With PBE+D3(BJ), we obtain for Se [P3121] a volume of 24.5 Å³ per atom. Experiment gives it a volume of 27.10 Å³/atom (diffraction).
With optB88-vdW, we obtain for wurtzite zinc telluride a volume of 30.0 Å³ per atom. Experimentally, it has a volume of 27.59 Å³/atom (diffraction).